Simulation summary

formula & symmetry & case & theory & remark & result & experiment \\
\hline
ordered PbSe$_{0.5}$Te$_{0.5}$ & #129 & - & HSE06@PBE & - & calculated smallest direct gap 0.692 eV & PbSe0.5Te0.5 (alloy, Fm-3m): band gap 0.3 eV (300 K, optical gap) \\
Cd$_2$InSn & #11 & - & DFT-PBEsol & - & mean distance from the Cd site to its 11 nearest neighbours 3.208 Å & - \\
CaPb$_3$Ge$_2$O$_8$ & #5 & uniaxial strain ∥ [010]: +1% & DFT-PBEsol & - & volume 15.2 Å³ per atom & - \\
Nb$_2$W$_4$Mo$_3$ & #164 & - & SevenNet-0 (machine-learned potential) & - & lowest optical phonon at the zone centre (negative if imaginary) 59.89 cm⁻¹ & - \\
AuPdNiGa & Pmmm & - & DFT (LDA) & without LO-TO splitting & highest zone-center phonon frequency 232 cm⁻¹ & - \\
SrAg$_2$GeS$_3$Se & #4 & - & hybrid DFT (HSE06) & - & calculated smallest direct gap 1.341 eV & - \\
VIn$_3$O$_6$ & #146 & spin-polarized, FM & DFT (LDA) & doubtful: the average over energy may be far from the value at the Fermi level itself, and can even change the other way & density of states within about 0.4 eV of the Fermi level 0.370 states/eV per atom & - \\
BaCaBiBr & #166 & - & PET-OMAD-S (machine-learned potential) & - & volume 38.4 Å³ per atom & - \\
CH$_6$N$_4$O$_4$ & #14 & pressurized to 4 GPa & PBEsol+D3 & - & volume 7.2 Å³ per atom & CH6N4O4 (P21/c) at ambient pressure: volume 9.09 Å³/atom (296 K, diffraction) \\
tetragonal Mo2B & I4/mcm & +0.5% biaxial strain in the (001) plane & DFT (r2SCAN) & - & volume 12.3 Å³ per atom & unstrained Mo2B (I4/mcm): volume 12.15 Å³/atom (diffraction) \\
CuCoP$_2$O$_7$ & #5 & pressurized to 4 GPa & DFT (r2SCAN) & doubtful & net magnetic moment 0.36 μB per atom & - \\
Y$_5$AgSe$_8$ & #82 & shear strain of +3.38% between the [001] and [100] directions & hybrid DFT (HSE06) & - & calculated smallest direct gap 2.574 eV; median energy of the optical transitions 5.247 eV & - \\
Pd7Ge3Si & P-6m2 & - & DFT-PBEsol & - & formation energy -0.44 eV per atom & - \\
HfRh3B & Pm-3m & - & DFT (r2SCAN) & - & lattice constant a 4.095 Å; density 12.04 g/cm³; mean distance to the nearest neighbour 2.217 Å & - \\
Hf4CoCu3 & Pmm2 & - & PET-OMat-S (machine-learned potential) & - & lowest optical phonon at the zone centre (negative if imaginary) 45.62 cm⁻¹ & - \\
MnSnSe4 & P2/m & spins up-down-up-down & DFT (LDA) & - & calculated band gap 0.00 eV & - \\
Pb3Te2Br2 & C2/m & +1.5% biaxial strain in the (001) plane, other dimensions held & hybrid DFT (HSE06) & - & calculated smallest direct gap 1.605 eV; median energy of the optical transitions 3.539 eV & - \\
WSiC$_2$ & #160 & uniaxial strain ∥ [1$\bar{1}$00]: +0.8% & DFT-PBEsol & - & density of states within about 0.2 eV of the Fermi level 0.409 states/eV per atom; mean Fermi velocity 3.435 10⁵ m/s; energy relative to the unstrained cell 0.752 meV/atom; uniaxial stress, positive in tension 2.753 GPa & - \\
V$_5$W$_3$Pd$_4$ & #44 & - & DFT-PBEsol & - & formation energy -0.13 eV per atom & - \\
Mn4NiGa5 & P4/mmm & on the lattice of Mn4NiAl5 & WC & - & density of states within about 0.2 eV of the Fermi level 0.498 states/eV per atom; spin polarisation near the Fermi level -22.60 %; largest spin moment on one atom 2.550 μB & - \\
1T-platinum(IV) selenide & - & - & rVV10 & - & volume 21.6 Å³ per atom & volume 20.18 Å³/atom (diffraction) \\
Mg$_2$Ni$_3$Si Laves phase & - & uniaxial strain ∥ [0001]: -3% & DFT (r2SCAN) & - & lattice constant a 4.986 Å; lattice constant c 10.64 Å; density 5.499 g/cm³; mean distance to the nearest neighbour 2.399 Å; shortest distance from Ni to its first shell of neighbours 2.283 Å; longest distance from Ni to its first shell of neighbours 2.832 Å & unstrained Mg2Ni3Si (R-3m): a = 5.004, c = 11.089 Å \\
Ru$_2$In$_3$Pb & #51 & - & OFR2 & doubtful: it includes the strain energy of another functional's geometry & energy relative to the Fmmm order 2.538 meV/atom & - \\
V$_3$MnGa$_2$C$_2$ & #156 & - & optPBE-vdW & - & density of states within about 0.4 eV of the Fermi level 0.610 states/eV per atom; spin polarisation near the Fermi level 2.95 %; largest spin moment on one atom 2.321 μB & - \\
LiCrS$_2$ & #164 & - & PET-OMat-S (machine-learned potential) & not the ground state & volume 15.9 Å³ per atom & volume 15.57 Å³/atom (diffraction) \\
Fe$_7$Pt$_9$ & #139 & - & EAM (force field) & not the ground state; doubtful: it relaxed to a cell whose proportions differ from the given one's by over 8% & elastic constant C44 91.24 GPa; Poisson's ratio (Hill average) 0.375; longitudinal speed of sound in a polycrystal 4.276 km/s; transverse speed of sound in a polycrystal 1.913 km/s; elastic Debye temperature 272.6 K & - \\
Fe3Pd2Ni & Imma & -0.8% biaxial strain in the (001) plane & DFT (r2SCAN) & - & density of states within about 0.4 eV of the Fermi level 0.633 states/eV per atom; spin polarisation near the Fermi level -59.75 %; largest spin moment on one atom 3.209 μB; energy relative to the unstrained cell 1.097 meV/atom; mean in-plane stress, positive in tension -1.750 GPa & - \\
Ba$_2$Zn$_4$Si$_3$GeO$_{14}$ & #6 & - & hybrid DFT (HSE06) & - & calculated band gap 5.05 eV & - \\
HfZr$_2$S$_2$Te$_3$Se & #8 & ordered Cm structure with 38% unlike-atom pairs & DFT (r2SCAN) & doubtful: it includes the strain energy of another functional's geometry & energy relative to the Cm order with 44% unlike pairs -5.194 meV/atom & - \\
B2 strontium monosulfide & - & pressurized to 4.5 GPa & DFT-PBEsol & - & volume 21.9 Å³ per atom & SrS (Fm-3m) at ambient pressure: volume 27.14 Å³/atom (diffraction) \\
Zr4SiCdC2 & P-6m2 & - & DFT (r2SCAN) & - & formation energy -0.77 eV per atom & - \\
SrMg$_6$Al$_2$ & #123 & -0.75% isotropic strain within the (001) plane & TM & - & energy relative to the unstrained cell 0.532 meV/atom; mean in-plane stress, positive in tension -0.438 GPa & - \\